According to rMS-RPBEl, a neutral As-site vacancy (site 2 of 2) in As5GeSc8 [No. 82] (28-atom cell) has a density of states within about 0.4 eV of the Fermi energy of 0.931 states/eV per atom.
At the r²SCAN level, PdPt6Ru [No. 123] shows a density of states within about 0.4 eV of the Fermi energy of 1.362 states/eV per atom.
According to HSE, DyNi2Ge2 [I4/mmm] has a density of states within about 0.4 eV of the Fermi energy of 0.438 states/eV per atom, a spin polarization ratio near the Fermi energy of -6.47 % and a maximum atom-resolved spin moment of 5.069 Bohr magnetons.
At the GGA-PBEsol level, MgPtRhTi [No. 111] (remark: doubtful) shows a density of states within about 0.4 eV of the Fermi energy of 0.679 states/eV per atom.
At the r²SCAN level, FeSe2Ti3Zr3 [No. 157] shows a density of states within about 0.4 eV of the Fermi energy of 0.709 states/eV per atom.
At the HSE12s level, Li incorporated on the Al sublattice in Cr3Si-type triniobium aluminide (25% Li) shows a density of states within about 0.4 eV of the Fermi energy of 1.013 states/eV per atom.
According to GAM, a neutral Sc-site vacancy in HfIn2Pt4Sc [No. 187] (32-atom cell) has a density of states within about 0.4 eV of the Fermi energy of 0.549 states/eV per atom.
According to r²SCAN, D022 TiAl3 [I4/mmm] has a density of states within about 0.4 eV of the Fermi energy of 0.416 states/eV per atom.
According to HSE, CCoCuLa2 [No. 123] has a density of states within about 0.4 eV of the Fermi energy of 0.407 states/eV per atom.
At the optB86b-vdW level, Au incorporated on the Pt sublattice in PdPt2Si4 [No. 166] (1 in 8) shows a density of states within about 0.4 eV of the Fermi energy of 0.317 states/eV per atom.
At the r²SCAN level, Ga incorporated on the In sublattice (site 1 of 3) in In6Pd [No. 123] (1 in 24) shows a density of states within about 0.4 eV of the Fermi energy of 0.429 states/eV per atom.
According to r²SCAN, Pd incorporated on the Ag sublattice in Ag3Al2Sr [No. 191] (1 in 18) has a density of states within about 0.4 eV of the Fermi energy of 0.428 states/eV per atom.
According to r2SCAN+SOC, Bi incorporated on the W sublattice (site 3 of 3) in HfN2W3 [No. 99] (4.17% Bi) has a density of states within about 0.4 eV of the Fermi energy of 0.283 states/eV per atom.
According to HSE, La5Ni2Al [Fmmm] has a density of states within about 0.4 eV of the Fermi energy of 0.852 states/eV per atom.
According to HSE12s, IrNb3 [No. 223] has a density of states within about 0.4 eV of the Fermi energy of 0.523 states/eV per atom.
According to WC, Ba3SrMg8 [R3m] has a density of states within about 0.4 eV of the Fermi energy of 0.856 states/eV per atom.
At the HSE06+D3(BJ) level, Nb2ReSe8W [No. 25] shows a density of states within about 0.4 eV of the Fermi energy of 0.250 states/eV per atom, a spin polarization ratio near the Fermi energy of 12.84 % and a maximum atom-resolved spin moment of 0.372 Bohr magnetons.
At the GGA-PBEsol level, BCa3Ir2 [No. 15] shows a density of states within about 0.4 eV of the Fermi energy of 0.454 states/eV per atom.
At the HSE level, a neutral Ni vacancy (site 1 of 2) in FeRhNi6 [P-6m2] (24-atom cell) shows a density of states within about 0.4 eV of the Fermi energy of 0.306 states/eV per atom, a spin polarization ratio near the Fermi energy of -30.99 %, a total spin magnetic moment of the cell of 27.59 Bohr magnetons and a maximum atom-resolved spin moment of 3.469 Bohr magnetons.
According to BEEF-vdW, a neutral W-site vacancy (site 1 of 8) in ordered W0.6875Mo0.3125 [No. 6] (32-atom cell) has a density of states within about 0.4 eV of the Fermi energy of 0.523 states/eV per atom.
At the GGA-PBEsol level, Mg incorporated on the Zn sublattice in BaLaSi2Zn2 [No. 164] (1 in 8) shows a density of states within about 0.4 eV of the Fermi energy of 0.543 states/eV per atom.
At the GGA-PBEsol level, Ag substituting for Pt in Pt2ZnGa2 [P-3m1] (5.56% Ag) shows a density of states within about 0.4 eV of the Fermi energy of 0.314 states/eV per atom.
According to r²SCAN, F incorporated on the O sublattice in La4O [No. 221] (12.5% F) (remark: doubtful) has a density of states within about 0.4 eV of the Fermi energy of 1.042 states/eV per atom.
According to LDA, Fe9O10 [No. 2] (remark: not the ground state) has a density of states within about 0.4 eV of the Fermi energy of 0.783 states/eV per atom, a spin polarization ratio near the Fermi energy of -47.32 % and a maximum atom-resolved spin moment of 3.656 Bohr magnetons.
According to GFN1-xTB (tight binding), CSi3 [No. 67] has a density of states within about 0.4 eV of the Fermi energy of 0.291 states/eV per atom.
According to r²SCAN, NaCl-type uranium mononitride has a density of states within about 0.4 eV of the Fermi energy of 1.270 states/eV per atom, a spin polarization ratio near the Fermi energy of 56.06 % and a maximum atom-resolved spin moment of 1.313 Bohr magnetons. In experiments on it, the ordered moment is 0.75 μB (rocksalt, for U, neutron diffraction).
At the TM level, CSc6Si2 [No. 225] shows a density of states within about 0.4 eV of the Fermi energy of 0.913 states/eV per atom.
According to HSE, a neutral Ti vacancy (site 4 of 4) in Ti7CN6 [C2/m] (42-atom cell) has a density of states within about 0.4 eV of the Fermi energy of 0.257 states/eV per atom.
According to r2SCAN-L, a neutral Te-site vacancy (next to 3 Sb) in SbScSeTe2 [No. 12] (30-atom cell) has a density of states within about 0.4 eV of the Fermi energy of 0.222 states/eV per atom.
According to GGA-PBEsol, Pb incorporated on the Sn sublattice in C15b Laves phase Cu4MgSn (1 in 4) has a density of states within about 0.4 eV of the Fermi energy of 0.208 states/eV per atom.
According to LDA, Fe incorporated on the Cu sublattice in As2CuSe [No. 156] (1 in 9) has a density of states within about 0.4 eV of the Fermi energy of 0.486 states/eV per atom, a spin polarization ratio near the Fermi energy of 0.95 %, a total spin magnetic moment of the cell of 2.892 Bohr magnetons and a maximum atom-resolved spin moment of 2.498 Bohr magnetons.
At the LDA level, Au2La3 [No. 69] shows a density of states within about 0.4 eV of the Fermi energy of 1.137 states/eV per atom.